Computed values

crystal & space group & case & method & remark & ΔHf [eV per atom] & lab value \\
\hline
orthorhombic SnGeTiSiO8 & No. 44 & - & SevenNet-l3i5 (machine-learned potential) & - & -2.15 & - \\
rhombohedral PbLa2TiO6 & No. 148 & - & MACE-MPA-0 (machine-learned potential) & - & -2.96 & - \\
tetragonal Al4P2AsSb & No. 111 & - & PBE & - & -0.42 & - \\
Ca2SbTaO6 & I4/m & - & SevenNet-0 (machine-learned potential) & - & -2.48 & - \\
trigonal CrTiMoN3 & No. 156 & - & PET-OMat-S (machine-learned potential) & - & -0.80 & - \\
rhombohedral Ti3V3GaGe & No. 146 & - & PET-OMAD-S (machine-learned potential) & - & -0.32 & - \\
monoclinic Ti2FeSeS2 & No. 5 & - & PET-OMat-S (machine-learned potential) & - & -0.89 & - \\
trigonal InGa3Se4 & No. 156 & - & PBE+D4 & - & -0.51 & - \\
monoclinic TiPtIr2Si4 & No. 6 & - & PBE & doubtful: it includes the strain energy of another functional's geometry & -0.60 & - \\
trigonal MgZnO2 & No. 156 & P3m1 ordering, 33% unlike pairs & PBEsol & - & -2.07 & - \\
Heusler TiCo2Sn & Fm-3m & - & LDA & - & -0.44 & formation enthalpy = -154 kJ/mol (powder, 298 K, high-temperature direct synthesis calorimetry) \\
SrNb3C6 & R3m & - & r2SCAN & doubtful: it includes the strain energy of another functional's geometry & 0.01 & - \\